Computed values

We ran PET-OMAD-S (machine-learned potential) on TiSi in Cmmm (-4.5% biaxial strain in the (001) plane, other dimensions held) and found that its energy relative to the unstrained cell is 62.05 meV/atom and its mean in-plane stress, positive in tension is -17.28 GPa.
We ran DFT (LDA) on cubic perovskite yttrium monoaluminate (under 20 GPa) and found that its volume is 9.0 Å³/atom. When YAlO3 (P63/mmc) at ambient pressure is measured, the volume is 12.34 Å³/atom (diffraction).
When lutetium orthotantalate (LuTaO₄) in Cmmm is calculated with SevenNet-0 (machine-learned potential), the volume is 13.0 Å³/atom. Measurements on LuTaO4 (P2/c) find a volume of 11.92 Å³/atom (diffraction).
We ran SevenNet-l3i5+D3(BJ) (machine-learned potential) on In4 S1 Se2 Te1 in P3m1 and found that its bulk modulus is 29 GPa.
When Mo2 Nb2 Se5 Te3 in Pm (uniaxial strain ∥ [001]: +1.6%, transverse dimensions constant) is calculated with PBE+D3(BJ), the density of states within about 0.4 eV of the Fermi level is 0.450 states/eV per atom, the energy relative to the unstrained cell is 0.845 meV/atom and the uniaxial stress, positive in tension is 0.782 GPa.
We ran DFT-PBEsol on As3 P1 Ta2 in Cm (ε_[001] = -2%, uniaxial) and found that its theoretical band gap is 0.00 eV.
We ran DFT (r2SCAN) on Co3 Ni2 Pd2 in R3m (biaxially strained by +1.6% in the (0001) plane) and found that its net magnetic moment is 1.17 μB/atom.
When Cs3Sb2I9 in P-3m1 (+2.4% biaxial strain in the (0001) plane, other dimensions held) is calculated with HSE06@PBE, the theoretical band gap is 2.11 eV. In experiments on unstrained Cs3Sb2I9 (layered perovskite, P-3m1), the band gap is 2.05 eV.
We ran PET-OMat-S (machine-learned potential) on Ce1 Ni4 Zr1 in F-43m and found that its bulk modulus is 130 GPa.
We ran SCAN on Cu2 Ni1 Pt1 in P3m1 and found that its net magnetic moment is 0.29 μB/atom.
When MgSnO3 in Cm is calculated with DFT-PBE, the mean distance from the Sn site to its first shell of neighbours is 2.073 Å.
We ran DFT-PBEsol on In1 Mg5 in R32 (same cell size and shape as Mg₅Au) and found that its mean distance to the nearest neighbour is 3.009 Å and its mean distance from the In site to its 12 nearest neighbours is 3.035 Å.